| Crystal | Symmetry | Case | Functional | Formation enthalpy [eV/atom] | measured |
|---|---|---|---|---|---|
| Ti<sub>2</sub>Ta<sub>2</sub>AlC<sub>3</sub> | P6<sub>3</sub>/mmc, hexagonal | - | DFT-r2SCAN | -0.78 | - |
| Mn<sub>3</sub>Ni<sub>4</sub>Cu<sub>2</sub>Al<sub>3</sub> | Immm, orthorhombic | - | DFT-PBE | -0.29 | - |
| CdFeO<sub>3</sub> | R-3, rhombohedral | - | DFT-HSE06 | -1.11 | - |
| Ba<sub>2</sub>MnCl<sub>6</sub> | Fm-3m, cubic | - | DFT-PBE | -2.02 | - |
| rhombohedral BaTiO<sub>3</sub> | R3m, rhombohedral | - | DFT-r2SCAN | -3.41 | BaTiO3 (P4mm): formation enthalpy -1659.8 kJ/mol (298 K) |
| trigonal CdLiNaSe2 | No. 156 | - | r2SCANh | -1.18 | - |
| HfMoO<sub>4</sub>(TeO<sub>3</sub>) | P2<sub>1</sub>/c, monoclinic | spin-paired calculation | DFT-r2SCAN | -2.28 | - |
| Ca4MnS5 | R-3m | - | r2SCAN+rVV10 | -2.18 | - |
| ScAsSe | P4/nmm, tetragonal | - | DFT-r2SCAN | -1.39 | - |
| K<sub>2</sub>AgCuO<sub>4</sub> | Amm2, orthorhombic | - | DFT-r2SCAN | -0.96 | - |
| Pb<sub>2</sub>Cl<sub>3</sub>F | Cc, monoclinic | - | DFT-HSE06 | -1.50 | - |
| LaB<sub>3</sub>O<sub>6</sub> | P1, triclinic | - | DFT-r2SCAN | -2.92 | - |
| CaNi(TeO<sub>3</sub>)<sub>2</sub> | P-1, triclinic | - | r2SCAN+U | -1.66 | - |
| BaMnP<sub>2</sub> | P2<sub>1</sub>/m, monoclinic | - | DFT-r2SCAN | -0.94 | - |
| Cu<sub>2</sub>Mg<sub>3</sub>Ni<sub>2</sub>O<sub>8</sub> | C2/m, monoclinic | - | DFT-r2SCAN | -1.73 | - |
| Cs<sub>2</sub>Pb<sub>2</sub>O<sub>3</sub> | I2<sub>1</sub>3, cubic | - | DFT-PBE | -1.22 | - |
| Cs<sub>2</sub>Pt | Pnma, orthorhombic | - | DFT-r2SCAN | -0.12 | - |
| TiAs2SeS4 | C2 | - | vdW-DF-cx | -0.56 | - |
| rock salt LiBr | Fm-3m, cubic | spin-paired calculation | r2SCAN+rVV10 | -1.74 | LiBr (Fm-3m): formation enthalpy -350.2 kJ/mol, or -1.815 eV/atom (298 K, thermochemical tables) |
| Ni<sub>2</sub>ZnSn | Fm-3m, cubic | - | DFT-r2SCAN | -0.16 | - |
| CsCu<sub>3</sub>O<sub>2</sub> | C2/c, monoclinic | - | DFT-r2SCAN | -0.79 | - |
| ReOsSi4 | Cm | - | DFT-r2SCAN | -0.35 | - |
| EuFe<sub>4</sub>P<sub>12</sub> | Im-3, cubic | - | DFT-r2SCAN | -0.52 | - |
| ZrNS | P-3m1, trigonal | - | DFT-r2SCAN | -1.49 | - |
| anti-Ruddlesden–Popper Ca<sub>4</sub>Bi<sub>2</sub>O | - | - | DFT-r2SCAN | -1.73 | - |
| Rb<sub>2</sub>CoTe<sub>2</sub> | Ibam, orthorhombic | - | r2SCAN+rVV10 | -0.79 | - |
| Sr2InTaO6 | I4/m | - | DFT-PBE | -2.66 | - |
| La<sub>6</sub>O<sub>5</sub>I<sub>6</sub> | Pmm2, orthorhombic | - | r2SCAN+rVV10 | -2.88 | - |
| YPt2Si | Cmcm | - | DFT-r2SCAN | -1.23 | - |
| MoSeS | P-3m1, trigonal | - | r2SCAN+D4 | -0.86 | - |
| CaFe<sub>5</sub>O<sub>8</sub> | I-4m2, tetragonal | - | r2SCAN+U | -1.86 | - |
| NaYSe<sub>2</sub> | R-3m, rhombohedral | - | HSEsol | -1.94 | - |